DFT results

TiO<sub>2</sub> (space group P3<sub>2</sub>21), +1.6% (0001) biaxial strain
functional: PBE
volume: 20.4 Å³/atom
observed: unstrained TiO2 (P42/mnm): volume 10.41 Å³/atom (diffraction)

O1-NiO2 (space group P-3m1), +1.5% biaxial strain in the (0001) plane
functional: PBE+D3(BJ)
volume: 10.2 Å³/atom

Zr3Ta3Ga4 (space group Amm2)
functional: PET-OMat-S (machine-learned potential)
volume: 18.3 Å³/atom

TiMoN<sub>2</sub> (space group Pmm2)
functional: PBEsol
volume: 9.6 Å³/atom

ZnGeN2 (space group P-6m2)
functional: PBE+D3(BJ)
volume: 12.9 Å³/atom
observed: ZnGeN2 (Pna21): volume 11.40 Å³/atom (diffraction)

SnZnO2 (space group C2/m)
functional: MACE-MPA-0 (machine-learned potential)
volume: 14.1 Å³/atom

PtS<sub>2</sub> (space group P-3m1), ε_[1-100] = +2%, uniaxial
functional: PBE+D3(BJ)
volume: 17.3 Å³/atom
observed: unstrained PtS2 (P-3m1): volume 18.26 Å³/atom (diffraction)

Cr (space group Im-3m)
functional: WC
volume: 11.2 Å³/atom
observed: volume 11.99 Å³/atom (diffraction)

WMoS4 (space group R3m), +3% uniaxial strain along [11-20]
functional: GFN1-xTB (tight binding)
remark: doubtful: it relaxed to a cell whose proportions differ from the given one's by over 8%
volume: 17.5 Å³/atom

Ge<sub>7</sub>Se<sub>6</sub>Te (space group C2/m), external pressure of 3 GPa
functional: MACE-MPA-0 (machine-learned potential)
volume: 22.2 Å³/atom

Li<sub>2</sub>RhAl (space group F-43m)
functional: PW91
volume: 13.5 Å³/atom
observed: volume 13.57 Å³/atom (diffraction)

Ge<sub>2</sub>In<sub>2</sub>STe<sub>4</sub> (space group R3m)
functional: rev-vdW-DF2
volume: 28.1 Å³/atom